First-principles data

delafossite AgAlO₂ (space group No. 166), point defect Cu_Al, 1/7 substitution
functional: r²SCAN
calculated widest band gap in the vicinity of the Fermi level: 0.883 eV
calculated highest occupied to lowest unoccupied eigenvalue gap: 0.738 eV
expt.: undoped AgAlO2 (3-layer polytype, R-3m): band gap 3.2 eV (powder, diffuse reflectance)

β-Al2TiO5 (space group Cmcm), As substituting for Al, 1 in 12
functional: r²SCAN
remark: doubtful
calculated widest band gap in the vicinity of the Fermi level: 1.710 eV

Ba2CaPd3O6 (space group Fmmm), Cu substituting for Pd (site 2 of 2), 1 in 6
functional: DD-r2SCANH
calculated widest band gap in the vicinity of the Fermi level: 3.569 eV
calculated highest occupied to lowest unoccupied eigenvalue gap: 3.569 eV
total spin magnetic moment of the cell: 1 μ_B
largest local spin magnetic moment μ_spin: 0.648 μ_B

orthorhombic Ga2 Os1 (space group No. 70), point defect Cd_Ga, 1/24 substitution
functional: rMS-RPBEl
calculated widest band gap in the vicinity of the Fermi level: 0.596 eV
calculated highest occupied to lowest unoccupied eigenvalue gap: 0.000 eV

monoclinic Ge3 Si1 Sn6 (space group No. 8), point defect V_Sn⁰ (site 2 of 6), 30-site supercell
functional: r2SCAN+SOC
average DOS within approximately ±0.4 eV of the Fermi level: 0.241 states/eV per atom

tetragonal Co2 Ge2 Zr1 (space group No. 139), (100) face, d_slab = 7.5 Å
functional: HSE06
remark: doubtful: it includes the strain energy of another functional's geometry
surface energy: 2.41 J/m²

Ba3Ag8 (space group Immm), Li substituting for Ag (site 1 of 4), 1 in 24
functional: optPBE-vdW
average DOS within approximately ±0.4 eV of the Fermi level: 0.392 states/eV per atom

monoclinic Ag1 As2 Au2 K3 (space group No. 12)
functional: PBEsol
conduction-band effective mass: 0.21 mₑ